Calculated properties

According to HISS, the (001) surface plane of cubic RuSeTe (space group P2$_1$3, #198) (d$_{slab}$ = 9.2 Å) has a calculated E$_{gap}$ of 1.8 eV. As measured, bulk FeAsSe (P21/c) has a band gap of 0.6 eV (Arrhenius slope of resistivity). At the HISS level, the (010) surface of FeAsSe (space group P21/c) (5.8 Å film) shows a calculated E$_{gap}$ of 0.9 eV.